Simulation summary

MgHg<sub>2</sub> (I4/mmm, #139) by r²SCAN -> cell volume per atom 21.7 Å^3/atom; vs expt.: volume 21.60 Å³/atom (diffraction)